DFT results

| Crystal | Symmetry | System | lab value | Method | Remark | Maximum zone-center phonon frequency (no LO-TO splitting) [cm⁻¹] |
|---|---|---|---|---|---|---|
| ZnTe | F-43m | - | highest zone-centre phonon 176.8 cm⁻¹ (inelastic neutron scattering at room temperature) | PBEsol+U | without LO-TO splitting | 182 |
| ZnAg$_{2}$SiS$_{3}$Se | Cm, no. 8 | on the lattice of Ag2CdSiS3Se | - | GGA-PBEsol | without LO-TO splitting | 445 |
| CuAgSb | F$\bar{4}$3m, no. 216 | -4.5% biaxial strain in the (001) plane | - | PET-OMAD-S (machine-learned potential) | without LO-TO splitting | 205 |
| GaPdLaSi | R3m, no. 160 | - | - | GGA-PBEsol | without LO-TO splitting | 297 |
| In$_{2}$ScLuN$_{4}$ | I4/mmm, no. 139 | at 8 GPa | - | PET-OMAD-S (machine-learned potential) | without LO-TO splitting | 528 |
| Pb$_{3}$Mg$_{2}$ | R$\bar{3}$m, no. 166 | - | - | AM05 | without LO-TO splitting | 201 |
| Sn$_{2}$Pb$_{3}$S$_{2}$Se$_{3}$ | R3m, no. 160 | - | - | r²SCAN | without LO-TO splitting | 222 |
| Sb$_{4}$O$_{2}$S$_{2}$TeSe | Cm, no. 8 | -2% uniaxial strain along [010] | - | rVV10 | without LO-TO splitting | 562 |
| tetrachloroplumbane | C2/c, no. 15 | at 4.5 GPa | - | LDA+SOC | without LO-TO splitting | 348 |
| La2AgIn3 | P3m1 | at 4.5 GPa | - | r²SCAN | without LO-TO splitting | 169 |
| SnAu$_{7}$ | Fm$\bar{3}$m, no. 225 | - | - | HSE12 | without LO-TO splitting | 139 |
| AuAsO2 | P21/m | - | - | r²SCAN | doubtful: this method may have relaxed the cell to another structure than the given one; without LO-TO splitting | 741 |
| InBa$_{5}$ | P4/mmm, no. 123 | - | - | HSE | without LO-TO splitting | 80 |
| Cr3Si | Pm-3n | -3.6% biaxial strain in the (110) plane, other dimensions held | - | GGA-PBEsol | without LO-TO splitting | 498 |
| RbTaF6 | Fm-3m | +2% uniaxial strain along [001], other dimensions held | - | r²SCAN+D3(BJ)-ATM | without LO-TO splitting | 692 |
| ScInN2 | P2/m | - | - | PET-OMat-S (machine-learned potential) | without LO-TO splitting | 580 |